Calculated properties

DFT (PBEsol) gives Th₃B₂C₃ in P2/m a theoretical E_g of 0.00 eV.
r2SCAN+rVV10 predicts that PbCu2SnTe3 in Pnma has a theoretical E_g of 0.65 eV.
hybrid DFT (HSE06) gives KCuS in Pnma a theoretical E_g of 2.97 eV.
DFT (r2SCAN) predicts that cobalt phosphosulfide in Pca2₁ has a theoretical E_g of 1.41 eV. Experimentally, CoPS (pyrite-type derivative, tetragonal) has a band gap of 0.4 eV (298 K).
r2SCAN+U predicts that K2BeFeF6 in I4/mmm has a theoretical E_g of 3.61 eV.
hybrid DFT (HSE06) gives scheelite-type calcium molybdate a theoretical E_g of 4.88 eV. In experiments on it, the band gap is 4.76 eV (single crystal, optical absorption edge).
hybrid DFT (HSE06) gives AsTeI in C2/m a theoretical E_g of 0.98 eV.
r2SCAN+rVV10 gives Rb2Sn2O3 in R-3m a theoretical E_g of 1.23 eV.
hybrid DFT (HSE06) predicts that niobium dioxyfluoride in Imma has a theoretical E_g of 2.67 eV. When NbO2F (ReO3 type, Pm-3m) is measured, the optical gap is 3.1 eV (diffuse reflectance).
r2SCAN+rVV10 gives dysprosium chloride in C2/m (remark: 4f levels left out) a theoretical E_g of 5.09 eV.
hybrid DFT (HSE06) predicts that γ-magnesium orthogermanate has a theoretical E_g of 5.22 eV. When Mg2GeO4 (spinel, Fd-3m) is measured, the optical gap is 5.1 eV (film, spectroscopic ellipsometry).
hybrid DFT (HSE06) predicts that MgCdZnP₂ in P3m1 has a theoretical E_g of 1.34 eV.
DFT (r2SCAN) predicts that SrInGaP2 in P63mc has a theoretical E_g of 0.51 eV.
DFT (r2SCAN) gives Ba₂LuSbO₆ in Fm-3m a theoretical E_g of 4.40 eV.
hybrid DFT (HSE06) predicts that KY₂CuS₄ in Cmcm has a theoretical E_g of 2.01 eV.
DD-r2SCANH with spin-orbit coupling gives BaCaGe in Pnma a theoretical E_g of 0.72 eV.
DFT (r2SCAN) predicts that RhPS in P213 has a theoretical E_g of 1.67 eV.
hybrid DFT (HSE06) gives KCaH₃ in Pnma a theoretical E_g of 4.53 eV.
an optimally tuned hybrid with spin-orbit coupling gives Ba₂MgZnS₄ in Cm a theoretical E_g of 3.74 eV.
GW (G0W0 from r2SCAN) gives Ca₅MgP₄ in Pmn2₁ (start: r²SCAN) a theoretical E_g of 2.61 eV.
DFT (r2SCAN) gives CaPb₄(PO₄)₃(OH) in P3 a theoretical E_g of 4.26 eV.
r2SCAN+rVV10 predicts that Rb₂TlBiF₆ in Fm-3m has a theoretical E_g of 3.18 eV.
hybrid DFT (HSE06) predicts that Ra₂LaI₂Br₅ in P2₁/m has a theoretical E_g of 3.93 eV.
hybrid DFT (HSE06) gives SiHCl in Pnma a theoretical E_g of 3.28 eV.
hybrid DFT (HSE06) predicts that NaBi2InS4 in Imma has a theoretical E_g of 0.00 eV.
DD-r2SCANH with spin-orbit coupling gives Cu₄TiSe₄ in P-43m a theoretical E_g of 2.05 eV. When it is measured, the smallest direct gap is 1.35 eV (cubic, Cu-disordered, powder, UV-Vis spectrophotometry).
evGW0 gives BST50 in Pmm2 a theoretical E_g of 4.32 eV. Experimentally, Ba0.5Sr0.5TiO3 (alloy, Pm-3m) has an optical gap of 3.2 eV (film, spin-coated at 8000 rpm on Si(100), annealed 850 C, reflectance Tauc plot).
hybrid DFT (HSE06) gives AgTmGe2Se4 in Cm (remark: 4f levels left out) a theoretical E_g of 0.96 eV.
GW (G0W0 from r2SCAN) gives LiCaScN₂ in P3m1 a theoretical E_g of 3.85 eV.
DD-RSH-CAM with spin-orbit coupling gives CdInGaTe₄ in I-4 a theoretical E_g of 1.26 eV.
hybrid DFT (HSE06) gives NaSnN in P6₃mc a theoretical E_g of 1.77 eV.
hybrid DFT (HSE06) gives zircon-type tantalum borate a theoretical E_g of 5.25 eV.